Computed values

| Crystal | Space group | System | Method | Calculated bandgap energy [eV] | experiment |
|---|---|---|---|---|---|
| NbGaO4 | C2/m | (010) biaxial strain, ε_∥ = +4.5%, ε_⊥ = 0 | HSE06 | 5.2 | - |
| ZnMgTe2 | P-4m2 | uniaxial strain ∥ [001]: -1.2% | PBEsol+D3(BJ) | 1.7 | - |
| PdTl2Cl3Br | Amm2 | uniaxial strain ∥ [001]: -0.8% | DSH+SOC | 3.3 | - |
| Pt4AuCuSn2 | Amm2 | on the lattice of Ni4AuCuSn2 | HSE06 | 0.0 | - |
| Al3Ga4P7 | R3m | in the unit cell of Ga4Al3As7 | HSE06 | 2.1 | - |
| Zr2NbCN2 | I4mm | - | optB88-vdW | 0.0 | - |
| Al4NP3 | R3m | - | optB88-vdW | 0.6 | - |
| CaZnOS | P63mc | - | r2SCAN+D3(BJ) | 3.5 | band gap 3.7 eV (hexagonal) |
| Ga4V2Mg | I4/mmm | - | PBEsol+SOC | 0.0 | - |
| InGa3N3As | Cm | +1% biaxial strain in the (010) plane | HSE06 | 0.0 | - |
| Ca2BaI5Br | Cm | - | r2SCAN | 4.4 | - |
| Zn2AgAu2Sr | C2/m | - | TM | 0.0 | - |
| Pt3VSe2Te6 | P3m1 | - | r2SCAN+rVV10 | 0.0 | - |
| AlYC | Cmcm | - | r2SCAN | 0.0 | - |
| Mg3BN3 | P63/mmc | (11-20) biaxial strain, ε_∥ = +1%, ε_⊥ = 0 | RS-DDH | 3.2 | - |
| Ti6PtSn2 | P-62m | - | HSEsol | 0.0 | - |
| Zn3CdSSe3 | P3m1 | - | HSE06 | 1.9 | - |
| Zn3Pt2Y | Imm2 | - | HSE06 | 0.0 | - |
| Zn2Rh4HfMg | P4/mmm | - | HISS | 0.0 | - |
| wurtzite CdTe | P63mc | at a pressure of 8 GPa | HSEsol | 2.0 | CdTe (P63mc): band gap 1.47 eV (film, UV-Vis absorption) |
| V2HfC2N | P3m1 | - | r2SCAN | 0.0 | - |
| TiMoV2 | Immm | - | HSE03 | 0.0 | - |
| SO3 | P21/c | +1.5% shear, axes [001] and [010] | HSE06+D3(BJ) | 7.8 | - |
| GaInTe | P3m1 | uniaxial strain ∥ [0001]: +2% | HSE06 | 0.0 | - |